Calculated properties

BaPBiO6 in No. 149 / HSE06 hybrid DFT / E_form -1.79 eV per atom
α-cristobalite germanium(IV) oxide in No. 92, (110) in-plane biaxial strain of +3% / HSE06 hybrid DFT / calculated bandgap energy 5.45 eV; vs experimental value: unstrained GeO2 (rutile, P42/mnm): band gap = 4.68 eV (10 K, optical absorption)
SnPtSe4 in P2/m / HSE06 hybrid DFT / calculated bandgap energy 0.00 eV
NaBaYWO6 in No. 216 / B1WC / calculated bandgap energy 3.79 eV